Computed values

Task: estimate the LDA result for ScIn2GaN4 (Cm) (-1% biaxial strain in the (001) plane).
Answer: computed direct band gap 1.088 eV

Q: What does PBE0@PBE give for SnZnO3 (C2/m) (+1.6% biaxial strain in the (100) plane, other dimensions held)?
A: The computed direct band gap is 2.935 eV.
Measurements on unstrained SnZnO3 (R-3) find an optical gap of 3.7 eV (at an unstated temperature, by optical absorption).

Q: What does LDA give for Li4PbSe2I2 (P4/mmm) (+3.6% uniaxial strain along [100])?
A: The computed direct band gap is 0.632 eV.

Task: estimate the GW (G₀W₀@PBE) result for Zn2SSe (P-4m2) (+1.2% uniaxial strain along [001]).
Answer: computed direct band gap 2.392 eV